* AlPd5Na2I2Br2 in I4/mmm: r²SCAN volume 24 Å³ per atom
* GaCsTe2 in I4/mcm: r²SCAN volume 38 Å³ per atom; vs observed: GaCsTe2 (C2/c): volume = 38.40 Å³/atom (diffraction)
* CaN7 in Fmmm: r²SCAN volume 21 Å³ per atom
* Zn2Ir2OsNi15 in R-3m: r²SCAN volume 11 Å³ per atom
* Zn8RhGe6AsO24 in P-1, no spin: r2SCANh volume 9 Å³ per atom
* TlGeCl3 in P2_12_12_1: r2SCAN+rVV10 volume 28 Å³ per atom
* BiHf6Mg29N4 in P3m1, treated as non-magnetic: r²SCAN volume 21 Å³ per atom
* InCd3MgLiO6 in C2/c: r²SCAN volume 12 Å³ per atom